First-principles data

PBE run on MnP-type VAs (Pnma), +1% isotropic strain within the (010) plane finished: average volume per atom = 15.5 Å3/atom
PBEsol run on Ga1 S6 Ti2 Tl1 (Pmm2), +0.8% isotropic strain within the (001) plane (remark: doubtful) finished: average volume per atom = 22.6 Å3/atom
EAM (force field) run on AuCu2 (I4/mmm) finished: average volume per atom = 13.7 Å3/atom
WC run on Ag2 Au1 In1 (Fm-3m), under an applied pressure of 3 GPa finished: average volume per atom = 17.5 Å3/atom
PBE run on cubic AlP finished: average volume per atom = 20.9 Å3/atom
PBE run on MgZnW2O8 (P2), at 8 GPa finished: average volume per atom = 10.8 Å3/atom
rSCAN run on cubic ScN, under an applied pressure of 20 GPa finished: average volume per atom = 10.5 Å3/atom [expt.: ScN (Fm-3m) at ambient pressure: volume 10.94 Å³/atom (diffraction)]
MACE-MPA-0 (machine-learned potential) run on C2 Ta1 Ti1 (P4/mmm), under an applied pressure of 10 GPa finished: average volume per atom = 10.4 Å3/atom